Computed values

1. OsLiCsO$_{4}$ (I-4): PBEsol (remark: doubtful: two programs disagree under PBEsol) calculated band gap 0.97 eV
2. LiSe (Cmce): B3LYP calculated direct band gap 2.316 eV
3. SnO$_{2}$ (C2/m): PBEsol lowest ω$_{opt}$(Γ) (< 0 if imaginary) 113.7 1/cm
4. stannite Cu2CdSnS4 (I-42m), at 1.5 GPa: HSE06 (remark: without LO-TO splitting) maximum zone-center phonon frequency (no LO-TO splitting) 366 1/cm
5. NbFr$_{2}$SeBr$_{5}$ (I4mm): PBEsol static dielectric constant 7.7
6. FeB-type HfSi (Pnma), +0.5% biaxial strain in the (100) plane: HSE12s atomic volume 17.1 Å³/atom; vs measured: unstrained HfSi (Pnma): volume = 16.97 Å³/atom (diffraction)
7. Zr6CSb (R-3): HSE06 formation energy -0.51 eV per atom
8. PdCu (P3m1): r²SCAN electrical resistivity at 300 K 3.9 μΩ cm; vs measured: PdCu (Pm-3m): resistivity = 5.48 μΩ cm (polycrystal, 295 K, resistometry)
9. TaAgInSn (Pmmm): PBEsol DOS near E$_{F}$ (about ±0.2 eV) 0.630 states/eV per atom, mean magnitude of the group velocity on the Fermi surface 4.428 10⁵ m/s, Hill shear modulus 32.34 GPa, Hill-averaged Young's modulus 88.92 GPa, direction-averaged Drude plasma frequency 5.415 eV, orientation-averaged ρλ product 10.97 10⁻¹⁶ Ω m²
10. Al$_{2}$Sr$_{3}$As$_{3}$P (C2): LDA (remark: doubtful: it includes the strain energy of another functional's geometry) formation energy -1.01 eV per atom
11. Co$_{2}$ZrLaSi$_{2}$ (P-3m1): LDA DOS near E$_{F}$ (about ±0.2 eV) 0.822 states/eV per atom
12. ZrS$_{2}$ (R-3m), -1% biaxial strain in the (0001) plane: LDA (VWN) calculated direct band gap 1.449 eV
13. Ga$_{2}$Fe$_{2}$Ge (P-3m1): PBEsol (remark: not the ground state) polycrystalline shear wave velocity 2.852 km/s, Debye temperature from elastic constants 394.9 K
14. Ba2GaSi5In2 (Amm2): WC DOS near E$_{F}$ (about ±0.4 eV) 0.325 states/eV per atom
15. CdGa$_{3}$Ba (I4mm): PBEsol atomic volume 23.3 Å³/atom
16. Al$_{2}$CuRu$_{3}$ (P4/mmm): MACE-MPA-0 (machine-learned potential) Hill shear modulus 106.7 GPa, Hill-averaged Young's modulus 273.0 GPa, elastic stiffness c11 316.3 GPa, elastic stiffness c12 147.7 GPa, elastic stiffness c13 156.8 GPa, elastic stiffness c33 307.5 GPa